Simulation summary

## PbO, sheet, +1.5% uniaxial strain in its plane, at right angles to a shortest lattice vector
HSE results
computed band gap: 3.37 eV

## Fe2Ni (I4/mmm), -1.6% biaxial strain in the (001) plane
GGA-PBE results
density of states within about 0.2 eV of the Fermi level: 0.781 states/eV per atom
mean Fermi velocity: 3.707 10⁵ m/s
spin polarisation near the Fermi level: -29.75 %
largest spin moment on one atom: 2.475 μB
energy relative to the unstrained cell: 5.138 meV/atom
mean in-plane stress, positive in tension: -4.303 GPa

## LiMnSbO4 (P4322)
PBE+U results
net magnetic moment: 0.00 μB per atom

## NbHfPb2O6 (P4/mmm), +1% uniaxial strain along [001]
MACE-MPA-0 (machine-learned potential) results
energy relative to the unstrained cell: 0.949 meV/atom
uniaxial stress, positive in tension: 2.131 GPa

## beta-Sn3N4
PET-MAD-S 1.6 (machine-learned potential) results
shear modulus (Hill average): 32.70 GPa
Young's modulus (Hill average): 89.69 GPa
elastic constant C11: 148.8 GPa
elastic constant C12: 107.7 GPa
elastic constant C13: 71.81 GPa
elastic constant C33: 257.4 GPa
observed: Sn3N4 (γ, spinel, Fd-3m): shear modulus = 64 GPa (nanoindentation)

## In2STe2, nanosheet
PBE+D3 results
remark: doubtful
work function: 5.67 eV

## Mo3Ta3C4 (P3m1)
GGA-PBE results
volume: 12.4 Å³ per atom

## TiZrBa2O6 (P4mm), +1.5% biaxial strain in the (001) plane
GGA-PBEsol results
static dielectric constant: 148.1

## HgCd6PbSe8 (Pm)
HSE06@PBE results
computed band gap: 0.88 eV

## Zr2SrCaO6 (Cmmm)
GGA-PBEsol results
formation energy: -3.37 eV per atom

## L10 PdFe (P4/mmm)
GGA-PBEsol results
density of states within about 0.2 eV of the Fermi level: 0.626 states/eV per atom
spin polarisation near the Fermi level: -57.01 %
shear modulus (Hill average): 91.73 GPa
Young's modulus (Hill average): 238.1 GPa
largest spin moment on one atom: 2.904 μB
energy relative to the CuPt type structure: -77.28 meV/atom
observed: ordered moment = 3.01 μB (for Fe, extrapolated from room temperature to 0 K, by neutron diffraction)

## ordered Sn0.1875Si0.3125Ge0.5 (Pmm2)
PET-MAD-S 1.6 (machine-learned potential) results
volume: 24.0 Å³ per atom

## MoSSe, nanosheet
Stillinger-Weber (force field) results
remark: without LO-TO splitting
highest zone-center phonon frequency: 490 cm⁻¹

## TaS2, nanosheet, -0.8% biaxial strain in its plane
LDA results
density of states within about 0.2 eV of the Fermi level: 0.691 states/eV per atom

## Sn2PbSrO6 (P4/mmm)
LDA results
mean electron effective mass: 0.21 electron masses

## CdTiSi2O7 (C2)
GGA-PBE results
mean distance from the Ti site to its 6 nearest neighbours: 1.988 Å